First-principles data

GeTiSe₄ (space group Cmmm, No. 65)
functional: SevenNet-0 (machine-learned potential)
atomic volume: 24.1 Å³ per atom

fcc Pt
functional: r²SCAN+rVV10
atomic volume: 15.2 Å³ per atom
experiment: volume 15.08 Å³/atom (diffraction)

ordered Si₀.₅Ge₀.₅ (space group Pmma, No. 51), -3% biaxial strain in the (100) plane
functional: LDA
strain energy per atom: 23.47 meV atom⁻¹
mean in-plane stress σ∥ (positive = tensile): -6.066 GPa

ThNi2 (space group Fd-3m)
functional: PBEsol
ν_VRH: 0.354
polycrystalline longitudinal sound velocity: 4.145 km/s
polycrystalline shear wave velocity: 1.969 km/s
Debye temperature (elastic): 263.7 K

Li2TaNbO6 (space group C2), +3% uniaxial strain along [001]
functional: PBEsol
atomic volume: 12.3 Å³ per atom

Ti₂N₂O (space group Cmc2₁, No. 36)
functional: PBE
CBM effective mass: 0.94 m_0

TaLuO₄ (space group P2/c, No. 13), -0.75% uniaxial strain along [100]
functional: MACE-MPA-0 (machine-learned potential)
strain energy per atom: 0.361 meV atom⁻¹
stress along the uniaxial loading direction (positive for tension): -1.216 GPa

ordered Sn₀.₂₅Ge₀.₅Si₀.₂₅O₂ (space group Cmmm, No. 65), -1.5% uniaxial strain along [100], other dimensions held
functional: PBEsol
total (electronic + ionic) dielectric constant: 14.6